PBEsol run on tetragonal MgPd3In (I4mm) finished: mean atomic volume = 16 Å³/atom
HSE06+D3 run on monoclinic ZrPo3Cl6 (P2) finished: mean atomic volume = 30 Å³/atom
r2SCAN run on trigonal Rb3Nb3O6(BO3)2 (P31m) finished: mean atomic volume = 14 Å³/atom
r²SCAN+rVV10 run on CsTl2VO4 (I-42m) finished: mean atomic volume = 20 Å³/atom
r2SCAN run on tetragonal HfTaNb4 (P4/mmm), NM calculation finished: mean atomic volume = 19 Å³/atom
r²SCAN+rVV10 run on orthorhombic Ca2PbSnSe4 (Cmmm) finished: mean atomic volume = 27 Å³/atom
r2SCAN run on hexagonal Ca3Al2Si4 (P-62m) finished: mean atomic volume = 22 Å³/atom
r²SCAN+rVV10 run on orthorhombic Pb3O2Br2 (Pnma) finished: mean atomic volume = 25 Å³/atom; vs experiment: volume 25.20 Å³/atom (diffraction)
r2SCAN run on monoclinic AlRhO3 (C2/m) finished: mean atomic volume = 11 Å³/atom
r2SCAN run on cubic Ba2MgCl6 (Fm-3m) finished: mean atomic volume = 26 Å³/atom
HSE06 run on CaCu2O2 (I41/amd) finished: mean atomic volume = 13 Å³/atom
r²SCAN+D4 run on trigonal PtHf2Se4S2 (P-3m1) finished: mean atomic volume = 24 Å³/atom
PBEsol run on LiCu2VS4 (P-42m) finished: mean atomic volume = 20 Å³/atom
r2SCAN run on C15 CaPt2 (Fd-3m) finished: mean atomic volume = 19 Å³/atom
r²SCAN+rVV10 run on BaPb4Se5 (I4/m) finished: mean atomic volume = 30 Å³/atom
r2SCAN run on orthorhombic Sr(OCN)2 (Fdd2) finished: mean atomic volume = 15 Å³/atom
r²SCAN+rVV10 run on tetragonal Li4MoO5 (I4) finished: mean atomic volume = 9 Å³/atom; vs experiment: Li4MoO5 (P-1): volume 8.91 Å³/atom (diffraction)
r2SCAN run on rhombohedral Pb2GaNbO6 (R32), NM calculation finished: mean atomic volume = 13 Å³/atom
rev-vdW-DF2 run on WI4F2 (I4/mmm), no spin finished: mean atomic volume = 33 Å³/atom
r2SCAN run on CaNiZnSi (Cmcm) finished: mean atomic volume = 18 Å³/atom
r²SCAN+rVV10 run on rhombohedral ThNF (thorium nitride fluoride) (R-3m) finished: mean atomic volume = 16 Å³/atom
r²SCAN+rVV10 run on orthorhombic RbBr3 (rubidium tribromide) (Cmc2_1) finished: mean atomic volume = 36 Å³/atom
r²SCAN+rVV10 run on SbB5As4O20 (C2) finished: mean atomic volume = 12 Å³/atom
r2SCAN run on BaB8O6 (C2/m) finished: mean atomic volume = 11 Å³/atom
r²SCAN+U run on tetragonal Ni3MnO4 (I4/mmm) finished: mean atomic volume = 10 Å³/atom
r2SCAN run on LaPdO2Cl (Pnma) finished: mean atomic volume = 18 Å³/atom
r²SCAN+rVV10 run on tetragonal CaHI (calcium hydride iodide) (P4/nmm) finished: mean atomic volume = 23 Å³/atom; vs experiment: volume 24.70 Å³/atom (diffraction)
r2SCAN run on CeRhGeN (P4/nmm) finished: mean atomic volume = 17 Å³/atom
r²SCAN+rVV10 run on monoclinic S3Br2 (trisulfur dibromide) (P2/c) finished: mean atomic volume = 28 Å³/atom
r2SCAN run on tetragonal LaRe6Ge2 (P4/mmm) finished: mean atomic volume = 17 Å³/atom
r²SCAN+rVV10 run on Hf2In5 (P4/mbm) finished: mean atomic volume = 23 Å³/atom
r2SCAN run on Na2WO4 (Fddd) finished: mean atomic volume = 15 Å³/atom; vs experiment: Na2WO4 (Fd-3m): volume 13.59 Å³/atom (298 K, diffraction)